First-principles data

At the HSE06+D3(BJ) level, rhombohedral TiNBr (space group R-3m) (ε_[11-20] = -1%, uniaxial) (remark: without LO-TO splitting) shows an ω_max(Γ) of 678 1/cm.
According to LAK, cubic KRbO (space group F-43m) has a lowest photon energy hν with α ≥ 10 μm⁻¹ of 3.170 eV, an optical reflectance for 589 nm light of 11.05 %, a RI at 589 nm of 1.996, an Im(ñ) at 589 nm of 0.000, a RI at 193 nm of 1.756 and an Im(ñ) at 193 nm of 0.687.
At the r2SCAN level, NiAs-type TiSe (under biaxial strain of +2% in the (11-20) plane) (remark: doubtful) shows an average band velocity magnitude at EF of 2.411 10⁵ m/s.
According to r2SCAN, SiTe2 (space group I-42d) (+1.6% uniaxial strain along [001]) has a cell volume per atom of 34.6 Å3/atom.
At the PBEsol level, tetragonal BiNa3Se4 (space group I-42m) (remark: without LO-TO splitting) shows an ω_max(Γ) of 206 1/cm.
According to rev-vdW-DF2, rhombohedral MoS2 (ε_[0001] = +2%, uniaxial) has a theoretical minimum direct band gap of 1.754 eV.
According to HSE06, cubic AuNa3O (space group Pm-3m) (under biaxial strain of +3% in the (001) plane) has a theoretical band gap of 1.75 eV.
According to DD-r2SCANH, cubic HfRb2Br6 (space group Fm-3m) has a theoretical band gap of 5.85 eV.
According to HSE06, monoclinic HfSiC2 (space group Cm) has a theoretical minimum direct band gap of 1.710 eV.
According to MACE-MPA-0 (machine-learned potential), monoclinic ordered AgGaSe0.5S0.5Te (space group C2) (+1% biaxial (001) strain at constant perpendicular cell length) (remark: without LO-TO splitting) has an ω_max(Γ) of 273 1/cm.
According to HSE06, LaZnPO (space group R-3m) has a theoretical minimum direct band gap of 1.971 eV. In experiments on LaZnPO (P4/nmm), the band gap is 1.5 eV (approximate).
At the rVV10 level, monoclinic HgTi2I2Br2 (space group C2/m) (remark: doubtful: it includes the strain energy of another functional's geometry) shows an enthalpy of mixing ΔH_mix from the C2/m end members Ti2HgBr4 and Ti2HgI4 of -6.542 meV/atom.
At the MACE-MPA-0 (machine-learned potential) level, orthorhombic Al2Lu3Y3O2 (space group Fmmm) shows a formation enthalpy of -1.42 eV per atom.
At the MACE-MPA-0 (machine-learned potential) level, monoclinic AlGa3N3As (space group Cm) (remark: without LO-TO splitting) shows an ω_max(Γ) of 524 1/cm.
At the TASK level, BeHgZnTe3 (space group Imm2) shows an electron effective mass of 0.15 m_e.
According to r2SCAN, orthorhombic ordered Mg0.2Cd0.8S0.4Se0.6 (space group Imm2) (under biaxial strain of -3% in the (001) plane) has a cell volume per atom of 26.3 Å3/atom.
At the rev-vdW-DF2 level, orthorhombic AlLaO3 (space group Imma) shows a cell volume per atom of 11.1 Å3/atom. In the lab, AlLaO3 (Pm-3m) shows a volume of 11.08 Å³/atom (diffraction).
According to PET-OMat-S (machine-learned potential), trigonal ordered Hg0.25Zn0.75Se0.25Te0.75 (space group P3m1) has a formation enthalpy of -0.41 eV per atom.
According to r2SCAN, orthorhombic TaZrCo4Si4 (space group Cmmm) (under biaxial strain of -0.8% in the (001) plane) has a cell volume per atom of 12.7 Å3/atom.
According to LDA, orthorhombic AlAgAu2 (space group Cmmm) has a formation enthalpy of -0.24 eV per atom.
According to PBEsol on HSE06 bands + spin-orbit coupling, tetragonal PtS (space group P42/mmc) (under biaxial strain of -1.5% in the (100) plane) has a direction-averaged μe at 300 K of 396.9 cm² V⁻¹ s⁻¹, a μn (∥ strain plane, avg., 300 K) of 432.8 cm² V⁻¹ s⁻¹ and a μn (300 K, normal to strain plane) of 325.0 cm² V⁻¹ s⁻¹.
According to TASK, rhombohedral LiLaSTe (space group R-3m) has a hole effective mass (harmonic mean over directions) of 0.807 m_e.
According to HSE06, La4Au2O (space group I4/mmm) has a cell volume per atom of 27.1 Å3/atom.
According to LDA, rhombohedral Sr2BN2H (space group R-3m) has a cell volume per atom of 17.6 Å3/atom.
According to PET-OMat-S (machine-learned potential), tetragonal SnCuNi2 (space group I4/mmm) has a Hill-averaged shear modulus GH of 45.84 GPa, a VRH-averaged elastic modulus E of 124.8 GPa, a c11 of 209.1 GPa, a c12 of 96.41 GPa, a c13 of 140.3 GPa and a c33 of 171.6 GPa.
At the rVV10 level, cubic In3HfN4 (space group Pm-3m) shows a theoretical band gap of 0.00 eV.
At the PBEsol level, rhombohedral AlBNAs (space group R3m) (under biaxial strain of -3% in the (11-20) plane) shows a cell volume per atom of 11.8 Å3/atom.
At the SOGGA level, Ti3Zn2Ga (space group P4/mmm) shows a formation enthalpy of -0.33 eV per atom.
At the rVV10 level, trigonal ordered TlGaS1.5Te0.5 (space group P3m1) shows a lowest zone-centre optic mode frequency (negative when imaginary) of 15.85 1/cm.
At the PBEsol level, Al2PAs (space group P3m1) (remark: without LO-TO splitting) shows an ω_max(Γ) of 413 1/cm.
At the r2SCAN+rVV10 level, tetragonal MnPb2O2Cl2 (space group I4/mmm) shows a mass density of 7.197 g/cm3, a ⟨dNN⟩ of 2.417 Å, a unit-cell edge length a of 4.136 Å, a lattice parameter c of 15.44 Å and a mean Pb-site bond distance (CN = 4) of 2.643 Å.
At the LDA level, monoclinic In2Al2NP2As (space group Pm) shows a cell volume per atom of 20.0 Å3/atom.